Computed values

* tetragonal indium monotelluride in I4/mcm, (001) plane strained biaxially by +1%: GGA-PBEsol mean atomic volume 31.0 Å³ per atom; vs experiment: unstrained InTe (Fm-3m): volume = 29.22 Å³/atom (diffraction)
* rhombohedral MgPbSe2 in R3m: RPBE+U mean atomic volume 34.3 Å³ per atom
* orthorhombic Pb2SnTiO6 in Imm2: MACE-MPA-0 (machine-learned potential) mean atomic volume 13.6 Å³ per atom
* orthorhombic CuInSSe in I2_12_12_1: LDA mean atomic volume 21.8 Å³ per atom
* tetragonal W2CuAl5 in P4/mmm: EAM (force field) mean atomic volume 16.2 Å³ per atom
* tetragonal rubidium tetrafluoroferrate(III) in P4/mmm: GGA-PBEsol mean atomic volume 16.1 Å³ per atom; vs experiment: RbFeF4 (Pbcm): volume = 15.10 Å³/atom (diffraction)
* rhombohedral Ba2SbTaS6 in R-3: PET-OMat-S (machine-learned potential) mean atomic volume 25.8 Å³ per atom
* Ruddlesden-Popper barium orthoplumbate in I4/mmm: PET-OMAD-S+D3(BJ) (machine-learned potential) mean atomic volume 17.2 Å³ per atom; vs experiment: volume = 17.44 Å³/atom (diffraction)